DFT results

When IrPtCoO<sub>6</sub> (P-31c, trigonal) is calculated with r2SCAN+U, the rms displacement along one axis at 298 K (Co) is 0.074 Å, the rms displacement along one axis at 298 K (Pt) is 0.056 Å, the rms displacement along one axis at 298 K (Ir) is 0.057 Å and the rms displacement along one axis at 298 K (O) is 0.076 Å.
We ran r2SCAN+rVV10 on Zn3In2F8 (C2/m) (at 300 K) and found that its lattice thermal conductivity (c) is 2.2 W/(m K).
We ran r2SCAN with spin–orbit coupling on CuSbS3 (R-3) (remark: The undoped crystal's own electrons and holes change the coefficient by 10 μV/K or more up to 10¹⁸ per cm³ at 300 K, up to 10¹⁹ at 600 K and up to 10²⁰ at 900 K, and the second set's often at heavier doping and lower temperature too. Those values, of which some even have their sign reversed, hang on the gap, and on giving electrons and holes the same relaxation time. r2SCAN usually makes a gap too narrow. HSE06 gives these bands a gap of 0.86 eV) and found that its undoped Seebeck coefficient with scattering by density of states (300 K) is -436 μV/K, its undoped Seebeck coefficient with scattering by density of states (600 K) is -206 μV/K and its undoped Seebeck coefficient with scattering by density of states (900 K) is -138 μV/K.
We ran r2SCAN on Li<sub>3</sub>BS<sub>3</sub> (lithium orthothioborate) (Pnma, orthorhombic) and found that its volume is 18 Å³ per atom. In the lab, it shows a volume of 18.05 Å³/atom (293 K, diffraction).
We ran r2SCAN with spin–orbit coupling on free carriers (electrons) in MgSr<sub>4</sub>Si<sub>2</sub>N<sub>6</sub> (Fddd, orthorhombic) and found that its Seebeck coefficient at 900 K (doping 1e+18 per cm³) is -553 μV/K, its Seebeck coefficient at 900 K (doping 1e+19 per cm³) is -358 μV/K, its Seebeck coefficient at 900 K (doping 1e+20 per cm³) is -192 μV/K and its Seebeck coefficient at 900 K (doping 1e+21 per cm³) is -92 μV/K.
We ran r2SCAN+rVV10 on Pb(OH)Cl (lead hydroxychloride) (C2/m, monoclinic) and found that its rms displacement at 298 K (Pb, a) is 0.148 Å, its rms displacement at 298 K (Pb, b) is 0.121 Å, its rms displacement at 298 K (Pb, c) is 0.124 Å, its rms displacement at 298 K (O, a) is 0.125 Å, its rms displacement at 298 K (O, b) is 0.125 Å and its rms displacement at 298 K (O, c) is 0.119 Å.
We ran r2SCAN+rVV10 and HSE06 on Pb<sub>2</sub>K<sub>3</sub>Cl<sub>8</sub> (P-1, triclinic) and found that its highest polar longitudinal frequency is 220 cm-1.
We ran r2SCAN on Na3SbO4 (P2/c) (at 600 K) and found that its cubic forces at classical thermal displacements percent of harmonic is 24, its four phonon percent of heat carrying phonons scattering is 25 and its tunnelling percent of conductivity is 30.
We ran r2SCAN+U on ZrCrSr<sub>2</sub>O<sub>6</sub> (I4/m, tetragonal) (remark: without LO-TO splitting) and found that its top optical phonon is 814 cm⁻¹.
When V<sub>2</sub>HfF<sub>8</sub> (C2/m, monoclinic) (at 300 K) is calculated with r2SCAN+U, the cubic forces at classical thermal displacements percent of harmonic is 20, the four phonon percent of heat carrying phonons scattering is 13 and the tunnelling percent of conductivity is 8.
We ran r2SCAN with spin–orbit coupling on hole carriers in CH<sub>4</sub>LiO<sub>3</sub>P (P2<sub>1</sub>/c, monoclinic) (remark: The holes are so heavy that they may hop rather than move in bands, which the calculation assumes) and found that its Seebeck coefficient at 600 K (doping 1e+18 per cm³) is 786 μV/K, its Seebeck coefficient at 600 K (doping 1e+19 per cm³) is 587 μV/K, its Seebeck coefficient at 600 K (doping 1e+20 per cm³) is 389 μV/K and its Seebeck coefficient at 600 K (doping 1e+21 per cm³) is 191 μV/K.
When Nb<sub>2</sub>LiNaSe<sub>4</sub> (P-3m1, trigonal) (at 600 K) is calculated with r2SCAN, the cubic forces at classical thermal displacements percent of harmonic is 22, the four phonon percent of heat carrying phonons scattering is 13 and the tunnelling percent of conductivity is 5.
We ran HSE06 with spin–orbit coupling on free carriers (electrons) in clinobarylite (Be<sub>2</sub>BaSi<sub>2</sub>O<sub>7</sub>) and found that its Seebeck coefficient at 900 K (doping 1e+18 per cm³) is -532 μV/K, its Seebeck coefficient at 900 K (doping 1e+19 per cm³) is -336 μV/K and its Seebeck coefficient at 900 K (doping 1e+20 per cm³) is -154 μV/K.
When Gd<sub>2</sub>SiO<sub>4</sub>Te (Pbcm, orthorhombic) is calculated with r2SCAN, the highest phonon frequency is 970 cm-1, the highest longitudinal phonon frequency at gamma is 955 cm-1, the mean phonon frequency is 348 cm-1, the Debye temperature of the mean phonon frequency is 667 K, the widest phonon gap is 236 cm-1 and the zero point energy is 64.7 meV/atom.
When GeSiO4 (I-4) is calculated with r2SCAN, the band gap's slope at 300 K (by thermal expansion) is -0.04 meV/K, the band gap's zero point shift (by thermal expansion) is -18 meV and the band gap's shift at 300 K (by thermal expansion) is -22 meV.
When Ni-diopside (NiCaSi<sub>2</sub>O<sub>6</sub>) (at 300 K) is calculated with r2SCAN+U, the cubic forces at classical thermal displacements percent of harmonic is 14, the four phonon percent of heat carrying phonons scattering is 7 and the tunnelling percent of conductivity is 7.